Computed values

Task: estimate the DFT-LDA result for trigonal Sn2ZrSe4Te2 (P3m1) (ε_biax = +1.5% in the (0001) plane).
Answer: electronic DOS in a window of about ±0.2 eV centered on the Fermi energy 0.184 states/eV per atom, E_strained − E_unstrained 3.738 meV/atom and mean in-plane stress (negative in compression) 1.407 GPa

Q: What does TM give for trigonal TaSi2C3 (P3m1) (cell parameters taken from TiSi2C3)?
A: The electronic DOS in a window of about ±0.2 eV centered on the Fermi energy is 0.374 states/eV per atom.

Q: What does r2SCAN meta-GGA give for trigonal Ti3Ta2C2N3 (P3m1) (cell parameters taken from Ta2Mo3C2N3)?
A: The electronic DOS in a window of about ±0.2 eV centered on the Fermi energy is 0.469 states/eV per atom, the degree of spin polarisation around E_F is 48.24 % and the maximum local spin moment is 0.568 Bohr magnetons.

Q: What does r2SCAN+SOC give for hexagonal AlInSc4 (P-6m2)?
A: The electronic DOS in a window of about ±0.2 eV centered on the Fermi energy is 1.258 states/eV per atom.

Task: estimate the r2SCAN+SOC result for tetragonal ZnPd2MgLa (I-4m2).
Answer: electronic DOS in a window of about ±0.2 eV centered on the Fermi energy 0.467 states/eV per atom

Task: estimate the r2SCAN meta-GGA result for quaternary Heusler MnCoNiSn (F-43m).
Answer: electronic DOS in a window of about ±0.2 eV centered on the Fermi energy 0.240 states/eV per atom, mean Fermi speed 7.354 10⁵ m/s, degree of spin polarisation around E_F 28.80 % and maximum local spin moment 3.876 Bohr magnetons

Q: What does DFT (PBEsol) give for Sc2TeS (P63/mmc) (on the lattice of Y2TeS)?
A: The electronic DOS in a window of about ±0.2 eV centered on the Fermi energy is 0.432 states/eV per atom.

Q: What does r2SCAN+rVV10 give for cubic GaCr (P2_13) (remark: not the ground state; doubtful)?
A: The electronic DOS in a window of about ±0.2 eV centered on the Fermi energy is 0.898 states/eV per atom.

Task: estimate the DFT-LDA result for tetragonal PtNb (P4/mmm).
Answer: electronic DOS in a window of about ±0.2 eV centered on the Fermi energy 0.573 states/eV per atom and mean Fermi speed 6.384 10⁵ m/s

Q: What does LDA (VWN) give for 1T-TaSe2?
A: The electronic DOS in a window of about ±0.2 eV centered on the Fermi energy is 0.535 states/eV per atom and the mean Fermi speed is 5.101 10⁵ m/s.

Q: What does rev-vdW-DF2 give for orthorhombic AlSc3O (Pmmm)?
A: The electronic DOS in a window of about ±0.2 eV centered on the Fermi energy is 0.601 states/eV per atom.

Q: What does DFT (PBEsol) give for hexagonal Zr3N (P6_322)?
A: The electronic DOS in a window of about ±0.2 eV centered on the Fermi energy is 0.692 states/eV per atom.

Q: What does PBEsol+SOC give for Lu3AlC (Pm-3m) (on the lattice of Y3AlC)?
A: The electronic DOS in a window of about ±0.2 eV centered on the Fermi energy is 0.199 states/eV per atom.

Task: estimate the DFT-LDA result for AgIr2Cu (P4/mmm).
Answer: electronic DOS in a window of about ±0.2 eV centered on the Fermi energy 1.477 states/eV per atom and mean Fermi speed 3.217 10⁵ m/s

Task: estimate the HSE06 hybrid DFT result for trigonal MoTiN (P31m).
Answer: electronic DOS in a window of about ±0.2 eV centered on the Fermi energy 0.338 states/eV per atom

Task: estimate the MS-B86bl result for hexagonal Co2NiSiGe (P-6m2) (at p = 12 GPa).
Answer: electronic DOS in a window of about ±0.2 eV centered on the Fermi energy 0.806 states/eV per atom

Q: What does DFT-LDA give for trigonal PtSi4C4Sn (P3m1)?
A: The electronic DOS in a window of about ±0.2 eV centered on the Fermi energy is 0.150 states/eV per atom.

Q: What does WC give for Ti2CO (R3m)?
A: The electronic DOS in a window of about ±0.2 eV centered on the Fermi energy is 0.213 states/eV per atom and the mean Fermi speed is 2.795 10⁵ m/s.

Q: What does MS0 give for La2Ag2O5 (C2/m)?
A: The electronic DOS in a window of about ±0.2 eV centered on the Fermi energy is 0.260 states/eV per atom.

Task: estimate the DFT (PBEsol) result for tetragonal PdRuTi4 (P4/mmm) ((001) in-plane biaxial strain of -3%, no out-of-plane cell relaxation) (remark: doubtful: the average over energy may be far from the value at the Fermi level itself, and can even change the other way).
Answer: electronic DOS in a window of about ±0.2 eV centered on the Fermi energy 0.630 states/eV per atom

Q: What does M06-SX give for 1T-SiTe2 (remark: doubtful)?
A: The electronic DOS in a window of about ±0.2 eV centered on the Fermi energy is 0.263 states/eV per atom.

Q: What does r2SCAN meta-GGA give for hexagonal Al3AuAg2Zr3 (P-62m) (cell parameters taken from Zr3Rh2AuAl3)?
A: The electronic DOS in a window of about ±0.2 eV centered on the Fermi energy is 0.490 states/eV per atom.

Q: What does r2SCAN meta-GGA give for tetragonal GaZn2YMg (I-4m2) (cell parameters taken from MgYZn2Pb)?
A: The electronic DOS in a window of about ±0.2 eV centered on the Fermi energy is 0.467 states/eV per atom.

Q: What does HSEsol give for orthorhombic WTaN2 (Cmc2_1)?
A: The electronic DOS in a window of about ±0.2 eV centered on the Fermi energy is 0.360 states/eV per atom.

Task: estimate the HSE06 hybrid DFT result for hexagonal Cd2Al4Ca3 (P-62m) (remark: doubtful).
Answer: electronic DOS in a window of about ±0.2 eV centered on the Fermi energy 0.344 states/eV per atom

Experiment gives Rh (Fm-3m) a product of resistivity and mean free path of 4.5 10⁻¹⁶ Ω m² (film, by Fuchs' model, Fuchs-Sondheimer fit of resistivity against thickness). Experiment gives Rh (Fm-3m) at ambient pressure a plasma energy of 4.16 eV (from infrared Drude fit, optical) and a plasma energy of 5.19 eV (from infrared Drude fit, optical).
Q: What does DFT (PBEsol) give for hcp Rh (at p = 4 GPa)?
A: The electronic DOS in a window of about ±0.2 eV centered on the Fermi energy is 1.593 states/eV per atom, the polarization-averaged intraband plasma energy is 8.583 eV, the in-plane Drude plasma frequency is 8.034 eV, the c-axis Drude plasma frequency is 9.588 eV, the (ρλ)_avg over directions is 3.634 10⁻¹⁶ Ω m² and the ρ_0λ within the basal plane is 4.480 10⁻¹⁶ Ω m².

Q: What does PBEsol+SOC give for D022 Pd3V (I4/mmm) (sheared by +3% between the [100] and [001] axes)?
A: The electronic DOS in a window of about ±0.2 eV centered on the Fermi energy is 0.856 states/eV per atom, the maximum local spin moment is 0.495 Bohr magnetons and the highest atom-resolved orbital moment m_L in absolute value is 0.005 Bohr magnetons.

Q: What does DFT (PBEsol) give for monoclinic Sn4Cu3 (C2/m) (sheared by +2.25% between the [100] and [010] axes)?
A: The electronic DOS in a window of about ±0.2 eV centered on the Fermi energy is 0.350 states/eV per atom, the E_strained − E_unstrained is 1.123 meV/atom and the shear stress τ is 0.778 GPa.

Task: estimate the r2SCAN meta-GGA result for Ra2ErMoO6 (Fm-3m) (remark: doubtful: the cell isn't fully relaxed).
Answer: electronic DOS in a window of about ±0.2 eV centered on the Fermi energy 0.757 states/eV per atom, degree of spin polarisation around E_F -99.72 % and maximum local spin moment 2.826 Bohr magnetons

Task: estimate the WC result for LaY3Ag2 (P4/mmm).
Answer: electronic DOS in a window of about ±0.2 eV centered on the Fermi energy 1.190 states/eV per atom

Task: estimate the optB88-vdW result for hexagonal Pt5W (P-62m) (+2% axial strain in the [1-100] direction).
Answer: electronic DOS in a window of about ±0.2 eV centered on the Fermi energy 1.123 states/eV per atom, E_strained − E_unstrained 4.445 meV/atom and axial stress under uniaxial loading (tensile positive) 4.294 GPa

Q: What does SOGGA give for tetragonal TlCuTe2 (I-42d) (cell parameters taken from CuInTe2)?
A: The electronic DOS in a window of about ±0.2 eV centered on the Fermi energy is 0.095 states/eV per atom.